- γ-FeO(OH) [Cmc21]: r²SCAN+U+rVV10 energy of formation -1.5 eV/atom; vs observed: formation enthalpy = -549.6 kJ/mol (at 298 K, by acid-solution calorimetry)